Calculated properties

B3 zinc(II) oxide, +1% [001] uniaxial strain by PBE0@PBE => computed VBM–CBM gap 3.2 eV [expt.: unstrained ZnO (zinc blende, F-43m): band gap = 3.27 eV]
epsilon-tantalum mononitride (#189) by DFT-PBEsol => computed VBM–CBM gap 0.0 eV [expt.: band gap = 0 eV (ε, hexagonal, a metal, no gap)]
half-Heusler ScNiSb by DFT-HSE06 => computed VBM–CBM gap 0.4 eV [expt.: band gap = 0.38 eV (Arrhenius fit of resistivity)]
tetragonal InAl$_2$N$_3$ (#119), in the unit cell of GaAl$_2$N$_3$ by SCAN => computed VBM–CBM gap 2.7 eV
hexagonal lanthanum oxysulphide by HSE06@PBE => computed VBM–CBM gap 4.3 eV
tetragonal Li$_2$CN$_2$ (lithium carbodiimide) (#139), +2% strain along [001], no Poisson relaxation by GW (G0W0@PBEsol) => computed VBM–CBM gap 6.0 eV
cubic barium difluoride by PBE0@PBE => computed VBM–CBM gap 9.7 eV [expt.: band gap = 10.6 eV]
zinc-blende SiGe (#216), -2.4% (001) biaxial strain by GW (G0W0@PBE) => computed VBM–CBM gap 0.8 eV [expt.: Si0.5Ge0.5 (alloy, amorphous): optical gap = 1.45 eV (film, hydrogenated a-Si,Ge:H, about 50 at.% Ge, glow discharge, Tauc plot)]
zinc-blende InP (F-43m), -2.4% uniaxial strain along [111] by HSE03 => computed VBM–CBM gap 1.2 eV [expt.: unstrained InP (cubic (-43m), F-43m): band gap = 1.35 eV]
trigonal CaAlSiH (#156), (0001) in-plane biaxial strain of -3%, no out-of-plane cell relaxation by GW (G0W0@PBE) => computed VBM–CBM gap 0.8 eV
trigonal AlBAs$_2$ (#156) by DFT-HSE06 => computed VBM–CBM gap 0.9 eV
orthorhombic CdTe (cadmium(II) telluride) (#36) by HSE06@PBE => computed VBM–CBM gap 1.5 eV [expt.: CdTe (cubic, F-43m): band gap = 1.45 eV]
β-sodium azide, (0001) in-plane biaxial strain of +1.6%, no out-of-plane cell relaxation by DFT-PBEsol => computed VBM–CBM gap 4.0 eV
cubic cadmium(II) selenide (#216) by DFT-PBEsol => computed VBM–CBM gap 0.5 eV [expt.: band gap = 1.7 eV (sphalerite, 300 K, direct)]
ilmenite-type sodium niobium oxide (#148) by DFT-PBE => computed VBM–CBM gap 4.1 eV [expt.: NaNbO3 (Pbcm): band gap = 3.48 eV]
cubic cadmium(II) fluoride, pressure: 5 GPa by HSE06@PBE => computed VBM–CBM gap 5.2 eV [expt.: CdF2 (cubic fluorite, Fm-3m) at ambient pressure: band gap = 8.0 eV]